{"formula": "cubic diamond (C)", "case": "(001)-plane biaxial strain: +2%", "xc": "DFT-LDA", "volume [Å³ per atom]": 5.8, "measured": "unstrained C (Fd-3m): volume = 5.67 Å³/atom (303 K, diffraction)"}
{"formula": "Hf2ZrVO8", "sg": "Pmm2", "case": "on the lattice of Hf2ZrNbO8", "xc": "DFT (PBE)", "magnetic moment per atom [Bohr magnetons per atom]": 0.08}